Computed values

Within vdW-DF, trigonal CuRhCs4C4 (space group P-3m1, trigonal) (+4.5% isotropic strain within the (11-20) plane) is found to have a volume of 32.1 Å3/atom.

FeCo2Ni (space group R-3m) was studied in GGA-PBE, where its bare c-axis plasma frequency ωp,c equals 5.579 eV, its product of resistivity and electron mean free path, averaged over directions equals 6.793 10⁻¹⁶ Ω m², its bulk resistivity × MFP, basal plane equals 6.472 10⁻¹⁶ Ω m² and its ρ0λ along c equals 7.540 10⁻¹⁶ Ω m².

Within HSEsol, rhombohedral NbVLi2O6 (space group R3, rhombohedral) (same cell size and shape as Li2TaNbO6) is found to have a calculated min. direct gap of 4.036 eV.

Within vdW-DF-cx, orthorhombic Al4N3P (space group Amm2, orthorhombic) is found to have a volume of 12.8 Å3/atom.

In the lab, CuAlO2 (P63/mmc) at ambient pressure shows a volume of 9.99 Å³/atom (diffraction). 2H-cuprous aluminate (space group P63/mmc, hexagonal) (external pressure of 12 GPa) was studied in GGA-PBEsol, where its volume equals 9.3 Å3/atom.

In the lab, InN (P63mc) shows a formation enthalpy of -0.089 eV/atom (298 K, Barin thermochemical tables). wurtzite indium(III) nitride (space group P63mc, hexagonal) was studied in PET-OMAD-S (machine-learned potential), where its ΔHf equals -0.02 eV atom⁻¹.

Experimentally, Mg3As2 (cubic, Ia-3) has a band gap of 2.6 eV. trigonal magnesium arsenide was studied in HSEsol, where its calculated min. direct gap equals 1.647 eV.

Within GGA-PBEsol, tetragonal Cr2Nb2CN (space group P4mm, tetragonal) is found to have a volume of 11.1 Å3/atom.